Computed values

rhombohedral LaScO₃ (lanthanum scandate) (space group R3c) by HSE06 => calculated smallest direct gap 5.87 eV [observed: LaScO3 (Pnma): band gap 6.0 eV (onset of optical conductivity)]
cubic Br₆Cs₂NaW (space group Fm3̄m) by r2SCAN+U => calculated smallest direct gap 3.29 eV